We ran r2SCAN on triclinic In2Ga5As7 (space group P1, #1) (biaxial ε∥ = -2.4%, (100) plane) and found that its largest As–ligand distance in the first coordination shell is 2.622 Å and its strain component in the direction normal to (100) is 1.548 %.

We ran PBE on monoclinic zinc pyroarsenate (space group C2/m, #12) and found that its calculated band-gap energy is 1.74 eV.

When rhombohedral ordered In0.2Ga0.4Al0.4N (space group R3m, #160) (biaxial ε∥ = -0.8%, (11-20) plane) is calculated with r2SCAN, the mean atomic volume is 11.7 Å3/atom.

When rhombohedral ordered BiSbSe1.5Te1.5 (space group R3m, #160) (biaxial ε∥ = +2%, (0001) plane) is calculated with PBE+D3(BJ), the strain component in the direction normal to (0001) is -2.213 %.

When orthorhombic ScBN2 (space group Pmmn, #59) is calculated with MACE-MPA-0 (machine-learned potential) (remark: doubtful: it relaxed to a cell whose proportions differ from the given one's by over 8%), the E_form is -0.84 eV atom⁻¹.

When 24R-silicon carbide (strained +2.4% in shear between [0001] and [1-100]) is calculated with LDA, the CBM effective mass is 0.46 mₑ. Measurements on unstrained SiC (α, wurtzite, P63mc) find an electron mass of 0.6 m_e.

When cubic niobium nitride is calculated with rev-vdW-DF2, the mean atomic volume is 10.8 Å3/atom. In experiments on NbN (Fm-3m), the volume is 10.50 Å³/atom (diffraction).

When AlB2-type ZrB2 (space group P6/mmm) is calculated with PW91, the mean atomic volume is 10.3 Å3/atom. In experiments on it, the volume is 10.18 Å³/atom (diffraction).

When rutile tin dioxide (space group P42/mnm, #136) (biaxial ε∥ = +2%, (001) plane) is calculated with rigid-ion Morse (force field), the mean atomic volume is 12.3 Å3/atom. In the lab, unstrained SnO2 (P42/mnm) shows a volume of 11.91 Å³/atom (diffraction).

When trigonal ordered AlTe0.25Se0.375S0.375 (space group P3m1, #156) is calculated with revPBE+D3(BJ), the CBM effective mass is 0.65 mₑ.

We ran vdW-DF-C09 on trigonal SrAl2Si2 (space group P-3m1, #164) and found that its mean atomic volume is 22.4 Å3/atom.

When rhombohedral Ga6AlSb7 (space group R3m, #160) is calculated with PET-OMat-S (machine-learned potential), the mean atomic volume is 30.1 Å3/atom.